First-principles data

We ran r²SCAN on In2Nb3S6 (space group #189) and found that its theoretical density is 4.56 g/cm3, its formation energy with respect to competing phases is 87 meV atom⁻¹, its cohesive energy (E_coh) is 4.83 eV atom⁻¹ and its DOS at the Fermi level is 0.57 per eV per atom. We ran r²SCAN on Sr2ZrTiO6 (space group Fm-3m) and found that its bulk modulus K is 178 GPa. We ran PBEsol on Ti3Ir3Al2 (space group #123) and found that its V/N is 14.6 Å^3/atom. We ran r²SCAN on BaTe3 (barium tritelluride) (space group #113) and found that its net spin moment is 0.00 μB per atom. We ran r²SCAN on HfTiNi2H6 (space group #38) and found that its calculated energy band gap is 0.00 eV. When YMn3Al4O12 (space group #204) is calculated with r2SCAN+U, the V/N is 9.2 Å^3/atom. When CsTe2S4 (space group #1) is calculated with diffusion Monte Carlo on cohesion (with LDA's fixed nodes), the DMC atomization energy per atom is 2.707 eV atom⁻¹. Experimentally, HfSiO4 (amorphous) has a band gap of 6.0 eV. When hafnon (hafnium orthosilicate) is calculated with HSE06, the calculated energy band gap is 7.24 eV. We ran HSE06 on KLiTiF6 (space group P312) and found that its calculated energy band gap is 7.33 eV. We ran r²SCAN on Fe2Ni3 (space group #123) and found that its shear modulus μ is 95 GPa and its elastic modulus (E) is 246 GPa. We ran derived from diffusion Monte Carlo on cohesion (with LDA's fixed nodes) and from the RPA on formation and cohesion (on r2SCAN's orbitals) on cubic boron arsenide and found that its amount by which the random phase approximation underestimates the cohesive energy is 0.27 eV atom⁻¹. When anti-K2NiF4-type Ca4As2O is calculated with r²SCAN, the V/N is 22.6 Å^3/atom. We ran r²SCAN on Heusler Ni2MnGe and found that its E_f is -0.29 eV atom⁻¹. We ran r²SCAN on HgCdSeS (space group R3m) and found that its theoretical density is 6.42 g/cm3, its formation energy with respect to competing phases is 28 meV atom⁻¹ and its cohesive energy (E_coh) is 2.26 eV atom⁻¹. Experimentally, TiSe (phase not stated) has a formation enthalpy of -222 kJ/mol (298.15 K, provisional value, uncertainty 42 kJ/mol, phase homogeneity range uncertain, calorimetry). We ran r²SCAN on TiSe (space group Pnma) and found that its E_f is -1.27 eV atom⁻¹. When the (100) surface of Cs3HSe2O8 (space group C2/m) is calculated with r²SCAN, the specific surface energy is 0.17 J/m². We ran HSE06 on K2S2O7 (space group C2/c) and found that its calculated energy band gap is 7.50 eV. We ran r²SCAN on FeGaGe (space group Fddd) and found that its E_f is 0.03 eV atom⁻¹. When NaLiCdO2 (space group #156) is calculated with AFQMC on cohesion (with the RPA's size correction), the AFQMC cohesive energy is 3.40 eV atom⁻¹ and the ratio of the correlation contribution to the total cohesive energy is 45 %. When CaMnGe (P4/nmm) is measured, the volume is 21.53 Å³/atom (diffraction). We ran r²SCAN on CaMnGe (space group #129) and found that its V/N is 21.4 Å^3/atom. When W6Fe7 (space group R-3m) is calculated with r²SCAN, the theoretical density is 14.42 g/cm3, the formation energy with respect to competing phases is 129 meV atom⁻¹, the cohesive energy (E_coh) is 6.06 eV atom⁻¹ and the DOS at the Fermi level is 0.90 per eV per atom. We ran the RPA on formation and cohesion (on r2SCAN's orbitals) on B2 TiOs (space group Pm-3m) (remark: from hcp Ti) and found that its E_f (RPA) is -0.715 eV atom⁻¹. When ZrSiTe (P4/nmm) is measured, the volume is 21.66 Å³/atom (295 K, diffraction). When ZrSiTe (zirconium silicon telluride) (space group #129) is calculated with r2SCAN+rVV10, the V/N is 22.4 Å^3/atom. When TlFe(BO3)2 (space group #148) is calculated with r²SCAN, the theoretical density is 6.16 g/cm3, the formation energy with respect to competing phases is -2 meV atom⁻¹ and the cohesive energy (E_coh) is 5.53 eV atom⁻¹.